First-principles data

## Pt
PBEsol results
D(E) averaged from about 0.2 eV below to about 0.2 eV above EF: 1.791 states/eV per atom
average electron speed at the Fermi level: 4.367 10⁵ m/s
Hill-averaged shear modulus GH: 66.00 GPa
E_VRH: 184.0 GPa
single-crystal elastic constant C11: 358.2 GPa
single-crystal elastic constant C12: 255.6 GPa
experiment: shear modulus 61.2 GPa (fcc), Young's modulus 168 GPa (293 K), C11 346.7 GPa (fcc, 298 K), C12 250.7 GPa (single crystal, 300 K)

## Sr2HfSnO6 (I4/m)
MACE-MPA-0 (machine-learned potential) results
remark: without LO-TO splitting
highest Γ-point phonon frequency: 744 1/cm

## Pt₂SbAs (P6̄m2, no. 187), (0001)-plane biaxial strain: -2%
PBEsol results
unit cell dimension a: 3.953 Å
length of lattice vector c: 5.560 Å
volumetric mass density: 12.95 g/cm3
avg. NN distance rNN: 2.662 Å
shortest As nearest-neighbour distance: 2.652 Å
d_max from As to its first coordination shell: 2.652 Å

## Ga₂PAs (P4̄m2, no. 115), (100)-plane biaxial strain: +0.5%
PBEsol results
me*: 0.06 m₀

## Cr₆RuRhN₂ (P4/mmm, no. 123)
PBEsol results
remark: doubtful: it includes the strain energy of another functional's geometry
ΔEf: -0.3 eV atom⁻¹

## BaSrHf₂O₆ (R3m, no. 160)
PBEsol results
me*: 0.47 m₀

## rock-salt AgBr (Fm-3m), started as rocksalt
PBEsol results
Hill-averaged shear modulus GH: 10.58 GPa
E_VRH: 29.74 GPa
single-crystal elastic constant C11: 78.10 GPa
single-crystal elastic constant C12: 39.67 GPa
single-crystal elastic constant C44: 6.93 GPa
Poisson's ratio from the Hill-averaged bulk and shear moduli: 0.406
experiment: shear modulus 9 GPa (rocksalt), Young's modulus 25.3 GPa, C11 56.3 GPa (bromyrite, single crystal, 299 K), C12 33 GPa (single crystal, 293 K, ultrasonic), C44 7.28 GPa (rock salt, single crystal), Poisson's ratio 0.398 (rock salt, 298 K, Hill average of single-crystal constants, ultrasonic pulse)

## GeSi7 (Amm2), +0.5% uniaxial strain along [001]
HSE06 results
theoretical energy gap: 1.1 eV

## HCdOCl (P6₃mc, no. 186), +2.4% strain along [112̄0], no Poisson relaxation
GLLB-SC results
theoretical min. direct gap: 4.718 eV

## WVGeSi₃ (P4mm, no. 99)
LDA+SOC results
D(EF): 0.330 states/eV per atom

## Ge₈SSe₇ (Cm, no. 8), -2.25% strain along [010], no Poisson relaxation
LDA results
me*: 0.23 m₀

## MgZnO₂ (P3m1, no. 156), (0001)-plane biaxial strain: -3.6%
PBEsol results
hole eff. mass (directional harmonic avg.): 0.810 m₀
strain energy: 25.73 meV per atom
mean biaxial stress (tension positive): -9.663 GPa

## InGa₅Te₅Se, ultrathin sheet
PBE results
remark: doubtful
E_vac − E_CBM: 4.0 eV

## Sr2HfTiO6 (P4/mmm)
PET-OMat-S (machine-learned potential) results
mean atomic volume: 13 Å^3/atom

## Hf₂VTiN₄ (Cmmm, no. 65), same cell size and shape as Hf₂ZrTiN₄
PBE results
remark: doubtful
theoretical energy gap: 0.0 eV

## W₄STe₇ (Cm, no. 8)
PET-OMat-S (machine-learned potential) results
remark: doubtful: it includes the strain energy of another functional's geometry
ΔEf: -0.1 eV atom⁻¹

## VTiCN (R3m, no. 160), ε_[11̄00] = +1%, uniaxial
PET-OMat-S (machine-learned potential) results
mean atomic volume: 9 Å^3/atom

## Y₄P₂Se₃ (P6̄m2, no. 187)
LDA results
mean atomic volume: 25 Å^3/atom

## RhO2 (P42/mnm)
PBE results
D(E) averaged from about 0.2 eV below to about 0.2 eV above EF: 0.604 states/eV per atom

## CoIr₃Ni₂Si₃ (P3m1, no. 156)
r²SCAN results
net spin moment: 0.4 μB per atom

## HfTiS₄ (P3̄m1, no. 164), (0001)-plane biaxial strain: +2%
optB88-vdW results
mean atomic volume: 22 Å^3/atom

## InGa₃Te₄ (P3m1, no. 156), (0001)-plane biaxial strain: +0.8%
PET-OMAD-S+D3(BJ) (machine-learned potential) results
strain energy: 0.853 meV per atom
mean biaxial stress (tension positive): 0.604 GPa

## NaLaZr2O6 (Amm2)
PBE results
volumetric mass density: 5.096 g/cm3
avg. NN distance rNN: 2.137 Å
unit cell dimension a: 8.351 Å
length of lattice vector b: 5.811 Å
length of lattice vector c: 5.914 Å
average nearest-neighbor distance at the 20-coordinate Na site: 3.283 Å

## Cs₂HfBr₃I₃ (R3m, no. 160)
WC results
theoretical min. direct gap: 2.399 eV

## Lu₈O₈STe₃ (P4/mmm, no. 123)
PBEsol results
mean atomic volume: 17 Å^3/atom

## Se (Pmma, no. 51), +1.5% biaxial strain parallel to (010), zero out-of-plane strain
PET-OMat-S (machine-learned potential) results
remark: doubtful: it relaxed to a cell whose proportions differ from the given one's by over 8%
strain energy: 1.402 meV per atom
mean biaxial stress (tension positive): 0.427 GPa

## cubic CsO4Cl (F-43m)
LDA results
mean atomic volume: 18 Å^3/atom
experiment: volume 21.01 Å³/atom (diffraction)

## NaGe₃P₃ (Pmc2₁, no. 26)
PBE results
me*: 0.40 m₀

## IrRhAl₂ (P4/mmm, no. 123), (001)-plane biaxial strain: +2%
PET-OMat-S (machine-learned potential) results
strain energy: 11.15 meV per atom
mean biaxial stress (tension positive): 6.671 GPa

## Ga₂Al₂Sb₃As (R3m, no. 160)
PBE results
single-crystal elastic constant C44: 26.38 GPa

## PbSiP2 (R3m)
LDA results
mean atomic volume: 25 Å^3/atom

## Al₄As₃PO₁₆ (I4̄, no. 82)
HSE06@PBE results
theoretical min. direct gap: 6.307 eV